LaYInAl (F-43m) by r2SCAN → min. optical phonon freq. at Γ (imag. as negative) 123.7 cm-1
CuPt3Mn2 (P4/mmm) by r2SCAN → E_form -0.56 eV atom⁻¹
SnInCu10 (C2/m) by PET-OMat-S (machine-learned potential) → V/N 13.5 Å³/atom
Nb2TiSnS8 (P-1) by r2SCAN+D3(BJ) → V/N 20.7 Å³/atom
Al7AuLa2 (P4mm) by HISS (remark: without LO-TO splitting) → highest optical phonon frequency at Γ 405 cm-1
Ga2IrSc (Cmcm), P = 6 GPa by r2SCAN+SOC → calculated energy band gap 0.00 eV
IrGe (Pnma) by r2SCAN → V/N 15.7 Å³/atom; vs measured: volume 15.37 Å³/atom (diffraction)
Sn3Cd (I4/mmm), in the InSn3 lattice by r2SCAN → Drude ħω_p (rms average over x, y and z) 8.742 eV, intraband plasma energy for polarisation parallel to the basal plane 8.406 eV, ωp ∥ c 9.378 eV, ⟨ρλ⟩ (orientational average) 8.311 10⁻¹⁶ Ω m², product of resistivity and electron mean free path in the ab plane 8.972 10⁻¹⁶ Ω m², out-of-plane (c-axis) ρλ product 7.245 10⁻¹⁶ Ω m²
PtNb4 (Fmmm) by PET-OMAD-S (machine-learned potential) → V/N 17.0 Å³/atom
ReNbSSe3 (P3m1) by rVV10 (remark: without LO-TO splitting) → highest optical phonon frequency at Γ 356 cm-1
Sc3C (R-3c), in the Sc3O lattice by HSE06 → near-Fermi-level density of states (DOS, window half-width ≈ 0.2 eV) 0.948 states/eV per atom
GaAgFr2F6 (Fm-3m) by r2SCAN → V/N 17.6 Å³/atom
ordered AlTe0.75Se0.25At (P1), P = 0.5 GPa by DD-PBE0 → calculated minimum direct energy gap 2.170 eV
SrB2SiS6 (P1), in the BaB2SiS6 lattice by HSE06 → calculated energy band gap 3.87 eV
TlLi2SbBr6 (R-3) by r2SCAN+rVV10+SOC → E_form -1.29 eV atom⁻¹
AlRu (I41/amd), in the RuPt lattice by HSE06 → calculated energy band gap 0.00 eV; vs measured: unstrained AlRu (Pm-3m): band gap 0 eV (metallic, no gap)
Cu3NiSc4 (P4/mmm) by PET-OMat-S (machine-learned potential) (remark: without LO-TO splitting) → highest optical phonon frequency at Γ 243 cm-1
ordered Sn0.5Ge0.25Si0.25 (P-6m2) by TM → V/N 27.4 Å³/atom
ScCo4Zn (F-43m), +3% uniaxial strain along [111] by PBEsol+SOC → near-Fermi-level density of states (DOS, window half-width ≈ 0.2 eV) 1.267 states/eV per atom, maximum site-projected spin moment 1.327 μ_B, maximum on-site orbital magnetic moment (absolute value) 0.116 μ_B
ordered Sc0.25Ga0.5Al0.25N (Amm2) by PBEsol → min. optical phonon freq. at Γ (imag. as negative) 126.9 cm-1, average electronic part of the relative permittivity 6.034, long-wavelength index of refraction (isotropic average) 2.457
PbMnSc (P63/mmc) by PBEsol → min. optical phonon freq. at Γ (imag. as negative) 67.06 cm-1
Hf3Rh (Fm-3m), on the lattice of Nb3Rh by r2SCAN → mean NN distance 2.790 Å, average of the 8 shortest interatomic distances from the Hf site 2.790 Å
CsHSe (P-1) by PBEsol → average electronic part of the relative permittivity 3.197, long-wavelength index of refraction (isotropic average) 1.788
Ni2HfSi2 (I4/mmm), P = 10 GPa by WC → V/N 12.7 Å³/atom
L12 Rh3Ta by PBEsol → EPC constant λ 0.225, electronic mean free path at room temperature 13.96 nm
TlScLi2S2Se2 (P1) by r2SCAN → electron effective mass m* 0.68 mₑ
MgBaC2N4 (P2/m) by WC (remark: doubtful: it includes the strain energy of another functional's geometry) → E_mix (ref. MgCN2 and BaCN2, both R-3m) 97.43 meV per atom
ZnCuIrSr (R3m), -1.5% [1-100] uniaxial strain, lateral dimensions fixed by HSE06 (remark: without LO-TO splitting) → highest optical phonon frequency at Γ 243 cm-1
Al2InP3 (Immm) by r2SCAN → min. optical phonon freq. at Γ (imag. as negative) 59.44 cm-1
TaZr3C2N2 (R-3m), +3% biaxial strain parallel to (0001) by r2SCAN (remark: without LO-TO splitting) → highest optical phonon frequency at Γ 628 cm-1
ordered Mg0.2Zn0.8S (I-4m2) by RS-DDH+SOC → calculated minimum direct energy gap 3.816 eV
MoCr7 (I4/mmm), +1% biaxial strain in the (001) plane by HSE06 → min. optical phonon freq. at Γ (imag. as negative) 46.34 cm-1